Calculated properties

ordered Ba0.5Sr0.5Pt5 (P6/mmm), biaxial ε_∥ = +2%, (0001) plane; DFT-PBEsol; electronic DOS in a window of about ±0.4 eV centered on the Fermi energy 0.787 states/eV per atom
GeSi5 (C2/m), biaxial ε_∥ = +2.4%, (100) plane; GFN1-xTB (tight binding); volume per atom 23.0 Å^3/atom
TiBr4 (titanium tetrabromide) (C2/c), under biaxial strain of +2.4% in the (001) plane, other dimensions fixed; DFT-PBE; theoretical lowest direct band-gap energy E_dir 1.823 eV
antifluorite potassium hexachlorostannate; DFT (LDA); m_e* 0.33 m_e
B2NSb (P3m1); DFT-r2SCAN; volume per atom 12.1 Å^3/atom
rock salt tin monosulfide; AM05; theoretical band gap 0.00 eV [lab value: SnS (alpha-SnS, orthorhombic Pnma): band gap = 1.05 eV]
AlGa3N4 (Imm2); PBE+D3(BJ); volume per atom 13.1 Å^3/atom
HfMoN2 (P-6m2); DFT-PBEsol; unit-cell parameter a 2.928 angstrom; unit-cell edge length c 5.766 angstrom; density ρ 11.73 g/cc; mean nearest-neighbour (NN) spacing 2.189 angstrom
Li2HOI (Pnma), sheared by +5.4% between the [100] and [010] axes; DFT-PBE; lowest zone-center optical phonon frequency (negative if imaginary) 31.12 cm^-1; ε_∞ (isotropic average) 2.769; directionally averaged long-wavelength refractive index 1.664
Li2CeYSe4 (C2/m); DFT-PBEsol; electronic DOS in a window of about ±0.2 eV centered on the Fermi energy 0.849 states/eV per atom; highest spin moment of any atom 0.877 μ_B
CoNiSi4 (R-3m), +3% uniaxial strain along [0001], other dimensions held; DFT-r2SCAN; electronic DOS in a window of about ±0.2 eV centered on the Fermi energy 0.176 states/eV per atom
ScBN2 (R-3m); r²SCAN+D3(BJ)-ATM; m_e* 0.43 m_e
Li4AuCuSb2 (R3m); DFT-PBEsol; volume per atom 16.2 Å^3/atom
SrHgCl3 (R3c); DFT-PBEsol (remark: without LO-TO splitting); highest optical phonon frequency at Γ 201 cm^-1
gamma-silicon nitride (Fd-3m), P = 15 GPa; DFT-r2SCAN; density ρ 4.209 g/cc; mean nearest-neighbour (NN) spacing 1.776 angstrom; shortest Si nearest-neighbor distance 1.745 angstrom [lab value: Si3N4 (cubic spinel, Fd-3m) at ambient pressure: density = 4 g/cm³ (X-ray density, X-ray diffraction)]
Ag5CuGaSn (Pmm2); DFT-PBEsol; theoretical band gap 0.00 eV
Ge2CO6 (C222), at 5 GPa; AM05 (remark: doubtful); hole effective mass m_h* harmonically averaged over directions 2.774 m_e
TlInClBr (P4mm); DFT-PBE (remark: doubtful); hole effective mass m_h* harmonically averaged over directions 0.274 m_e
AsSbS3, two-dimensional structure; rSCAN (remark: doubtful); electron affinity χ 4.98 eV
L12 Cu3Ag (Pm-3m), +2% biaxial strain in the (001) plane; DFT-PBEsol; theoretical band gap 0.00 eV
InGa3Al2N6 (Cm), +2% uniaxial strain along [010], other dimensions held; DFT-r2SCAN; m_e* 0.20 m_e
In4PO4I (C2/m); MACE-MPA-0 (machine-learned potential); ΔH_f -1.08 eV atom⁻¹
Ti5CoSb2 (I4/mcm), +3% biaxial strain in the (100) plane; DFT-PBE; electronic DOS in a window of about ±0.4 eV centered on the Fermi energy 1.331 states/eV per atom; strain energy 19.45 meV atom⁻¹; average in-plane stress (σ_xx + σ_yy)/2 (tensile > 0) 5.552 GPa
HfTaC2 (P4/mmm), lattice fixed to that of TiTaC2; DFT-r2SCAN; electronic DOS in a window of about ±0.2 eV centered on the Fermi energy 0.234 states/eV per atom; ⟨v_F⟩ 8.824 10⁵ m/s; VRH shear modulus G 277.4 GPa; E_Hill 683.2 GPa; C11 767.9 GPa; C12 326.6 GPa [lab value: unstrained HfTaC2 (alloy, Fm-3m): Young's modulus = 549 GPa (95.7% dense)]